Formula  Symmetry  Case  lab value  Functional  Volume per atom [Å³ per atom]
TiNbMoCu  F-43m, no. 216  under biaxial strain of -0.5% in the (001) plane  -  optB88-vdW  15.7
TiPdGe  P-62m, no. 189  under biaxial strain of +1.2% in the (0001) plane  unstrained TiPdGe (P-62m): volume 15.52 Å³/atom (293 K, diffraction)  SevenNet-0 (machine-learned potential)  16.0
GaAlP2  P-4m2  +3% uniaxial strain along [100]  -  GFN1-xTB (tight binding)  22.2
B2Cl3I3  P-6, no. 174  pressurized to 0.5 GPa  -  rVV10  31.7
Ge4Sn  R3m, no. 160  -  -  optB88-vdW  27.0
Na2AgBr3  I4/mmm, no. 139  -  -  PET-OMat-S+D3(BJ) (machine-learned potential)  24.8
K3La2TbS6  C2/m, no. 12  -  -  MACE-MPA-0 (machine-learned potential)  28.5
Ta3Te  Pm-3n, no. 223  -  -  MS-PBEl  18.1
4H-ZnS  P63mc, no. 186  under biaxial strain of +3.6% in the (0001) plane  unstrained ZnS (4-layer polytype, P63mc): volume 19.81 Å³/atom (diffraction)  Stillinger-Weber (force field)  20.4
TaTi2W2Mo  Amm2, no. 38  -  -  r²SCAN+SOC  16.3
GaScIn2N4  Cmmm, no. 65  -  -  TM  11.6
HfTi2GeC4  P3m1, no. 156  -  -  LDA  13.0